Computed values

* Sr3Fe2PbO9 in P-3m1: DFT (r2SCAN) magnetization M 0.53 μ_B/atom
* Ti6CSe2 in C2/m, No. 12, -3.6% equibiaxial strain in (001), other strain components zero: rMS-RPBEl calculated band-gap energy 0.00 eV
* Mo3VS8 in Imm2: rev-vdW-DF2 density of electronic states g(E) within roughly 0.4 eV on either side of the Fermi level 0.304 states/eV per atom
* W3BC3 in Imm2, No. 44, in the unit cell of V3BC3: hybrid DFT (HSE06) calculated band-gap energy 0.00 eV
* Pt5GaAs in P4/mmm, No. 123: r²SCAN+rVV10 (remark: doubtful: it includes the strain energy of another functional's geometry) heat of formation -0.39 eV/atom
* SrIn3 in Pm-3m, No. 221: DFT (PBEsol) (remark: without LO-TO splitting) highest optical phonon frequency at Γ 142 cm-1
* KMnOSe in P4/nmm: PET-OMat-S (machine-learned potential) (remark: not the ground state) C11 22.05 GPa, C12 80.71 GPa, C13 23.21 GPa, C33 70.79 GPa, C44 5.09 GPa
* W2MnRu3 in P4/mmm, No. 123: DFT (PBEsol) (remark: not the ground state; doubtful) magnetization M 0.09 μ_B/atom
* PbClI in C2/m: vdW-DF2 electron effective mass 0.46 m0
* Cu4CdHgI8 in Amm2, No. 38: GFN1-xTB (tight binding) transverse sound velocity v_t of the polycrystalline aggregate 1.419 km s⁻¹, Debye temperature from elastic constants 146.1 K
* Pd2InTe in P-6m2, No. 187: OFR2 average volume per atom 20.3 Å3/atom
* fcc Ir, -3% equibiaxial strain in (110): DFT (r2SCAN) average volume per atom 13.7 Å3/atom [experiment: unstrained Ir (Fm-3m): volume = 14.15 Å³/atom (diffraction)]
* Na2LaInSe4 in P2/m, No. 10: r²SCAN-L electron effective mass 0.17 m0
* C10CdMn2O10 in P-1: rVV10 lowest optical-branch frequency at the BZ center (negative for an imaginary mode) 48.83 cm-1
* HfSn2SSe5 in P3m1, No. 156: PET-OMat-S (machine-learned potential) (remark: doubtful: it includes the strain energy of another functional's geometry) heat of formation -0.70 eV/atom
* CrMnPt4Al2 in P4/mmm, No. 123: DFT (PBEsol) (remark: not the ground state) B_0 204 GPa
* Zr2OF5 in Imm2, No. 44, in the unit cell of Ti2OF5: LAK calculated band-gap energy 0.00 eV
* Ca2MgNi4In3 in P-4m2, No. 115: DFT (r2SCAN) ρ 5.736 g/cc, mean NN distance 2.664 Å, a 4.455 Å, c-axis length 9.971 Å, first-shell ⟨d⟩ at the In site 2.541 Å
* BaMoSe3 in P63/mmc, No. 194: MS1 density of electronic states g(E) within roughly 0.2 eV on either side of the Fermi level 0.392 states/eV per atom, spin polarization near E_F 65.98 %, maximum local spin moment 1.369 Bohr magnetons
* Au6In5 in C2/m, -3% uniaxial strain along [100]: DFT (PBEsol) average volume per atom 20.4 Å3/atom
* Au2GeSe3 in Cmc21, No. 36, +0.75% equibiaxial strain in (100): r²SCAN+D3(BJ) electron effective mass 0.34 m0
* LiRhCo2C in P4/mmm, No. 123: PBEsol+SOC magnetization M 0.37 μ_B/atom
* ZrPo in P63/mmc, No. 194: PET-MAD-S 1.6 (machine-learned potential) B_0 78 GPa
* La4HF3Cl8 in Imm2, No. 44, under an applied pressure of 0.5 GPa: rVV10 average volume per atom 23.3 Å3/atom
* HfTi2SnS8 in P3m1, No. 156, under an applied pressure of 1 GPa: r²SCAN+rVV10 calculated band-gap energy 0.63 eV
* ZrNb2Mn in P4/mmm, No. 123, +4.5% uniaxial deformation along [110]: SevenNet-l3i5 (machine-learned potential) strain energy 7.924 meV per atom, uniaxial stress (tension positive) 3.201 GPa
* LiO in F-43m: DFT (r2SCAN) average volume per atom 10.4 Å3/atom [experiment: LiO (P63/mmc): volume = 8.37 Å³/atom (diffraction)]
* InTe2 in P-3m1, No. 164: DFT (PBEsol) average volume per atom 29.4 Å3/atom
* Fe6PtPd in Fm-3m, No. 225: WC density of electronic states g(E) within roughly 0.2 eV on either side of the Fermi level 1.139 states/eV per atom, spin polarization near E_F -51.78 %, maximum local spin moment 2.649 Bohr magnetons
* Na2BaPb2Te4 in C2/m: PET-OMat-S (machine-learned potential) average volume per atom 39.9 Å3/atom
* Zr6O3N in R3, No. 146: DFT (PBEsol) average volume per atom 14.1 Å3/atom
* SrRuO3 in I4/mcm: DFT (PBEsol) density of electronic states g(E) within roughly 0.2 eV on either side of the Fermi level 0.535 states/eV per atom, spin polarization near E_F -21.09 %, maximum local spin moment 0.863 Bohr magnetons [experiment: SrRuO3 (perovskite, Pnma): ordered moment = 1.4 μB (for Ru, neutron diffraction)]